Simulation summary

Dy2Ti2O7 (Fd-3m); DFT-r2SCAN (remark: 4f levels left out); calculated minimum direct band gap: 3.28 eV
LiSmO2 (P2_1/c); DFT-r2SCAN (remark: 4f levels left out); calculated minimum direct band gap: 4.51 eV
InGaSnO5 (P2/m); DFT-r2SCAN; calculated minimum direct band gap: 2.21 eV; calculated SOC-corrected band gap: 2.21 eV
AgPN2 (I-42d); DFT-r2SCAN; calculated minimum direct band gap: 3.10 eV
Ho3ScO6 (R-3); DFT-r2SCAN (remark: 4f levels left out); calculated minimum direct band gap: 5.07 eV
LiAl(CN2)2 (Pbcn); DFT-r2SCAN; calculated minimum direct band gap: 4.04 eV
LaNb7O12 (P2_1/c); DFT-r2SCAN; calculated minimum direct band gap: 0.61 eV
Al2MoO6 (P4_2/mnm); DFT-r2SCAN; calculated minimum direct band gap: 1.22 eV
CdCl2-type NiI2 (R-3m); r2SCAN+U+rVV10; calculated minimum direct band gap: 1.81 eV; calculated SOC-corrected band gap: 1.29 eV; vs measured: band gap 1.7 eV (charge-transfer gap); NiI2 (P-3m1): band gap 2.03 eV (film, 1 layer, 2 K, scanning tunnelling spectroscopy)
SrAg2F8 (I422); DFT-r2SCAN; calculated minimum direct band gap: 2.09 eV
Ag2GeSe2S (Cmc2_1); r2SCAN+rVV10; calculated minimum direct band gap: 0.76 eV
Ba3Se4I2 (C2/c); r2SCAN+rVV10; calculated minimum direct band gap: 2.07 eV; calculated SOC-corrected band gap: 1.88 eV
CsBe2(BO3)F2 (R32); DFT-r2SCAN; calculated minimum direct band gap: 6.69 eV; vs measured: optical gap 8.23 eV (UV absorption edge)
beta-YF3-type gadolinium fluoride; DFT-r2SCAN; calculated minimum direct band gap: 6.45 eV; vs measured: GdF3 (Pnma): band gap 11.0 eV (film)
HZO (P2_1/c); DFT-r2SCAN; calculated minimum direct band gap: 4.28 eV; calculated SOC-corrected band gap: 4.26 eV
SCBO (I-42m); DFT-r2SCAN; calculated minimum direct band gap: 1.51 eV